With GGA-PBEsol, we obtain for CuSbTe₂ (copper antimony ditelluride) (P4̄m2, No. 115) a cell volume per atom of 32.0 Å^3/atom.
With CHGNet 0.3.0 (machine-learned potential), we obtain for CuCaOS (Pmmm, No. 47) (remark: doubtful: it relaxed to a cell whose proportions differ from the given one's by over 8%) a cell volume per atom of 17.0 Å^3/atom.
Calculations on Ge₂BiSbS₅ (R3m, No. 160) with optB88-vdW yield a cell volume per atom of 24.7 Å^3/atom.
Calculations on TaVC₂ (P4/mmm, No. 123) with PW91 yield a cell volume per atom of 10.3 Å^3/atom.
Calculations on InScN₂ (Cmmm, No. 65) with GGA-PBEsol yield a cell volume per atom of 11.9 Å^3/atom.
With r²SCAN, we obtain for CuPt-ordered In₂PAs a cell volume per atom of 27.1 Å^3/atom.
With DFT-LDA, we obtain for In₆GeS (P6̄m2, No. 187) (external pressure of 1.5 GPa) a cell volume per atom of 27.7 Å^3/atom.
Calculations on BiInO₃ (bismuth indate) (R32, No. 155) with SevenNet-0 (machine-learned potential) yield a cell volume per atom of 15.1 Å^3/atom. Measurements on BiInO3 (Pna21) find a volume of 13.99 Å³/atom (diffraction).
With PET-OMat-S (machine-learned potential), we obtain for PtTi₃Si₄ (Pm, No. 6) (uniaxial strain ε = -2% along [001]) a cell volume per atom of 14.9 Å^3/atom.
With MEAM (force field), we obtain for Fe5Co2Ni3 (P2/m) (+1% uniaxial strain along [010]) a cell volume per atom of 11.5 Å^3/atom.
With GGA-PBEsol, we obtain for Bi₂Pd₂Ba (P4/mmm, No. 123) a cell volume per atom of 26.6 Å^3/atom.
With GFN1-xTB (tight binding), we obtain for AgI (F-43m) (-3% biaxial strain in the (001) plane) a cell volume per atom of 35.4 Å^3/atom. In experiments on unstrained AgI (F-43m), the volume is 34.31 Å³/atom (diffraction).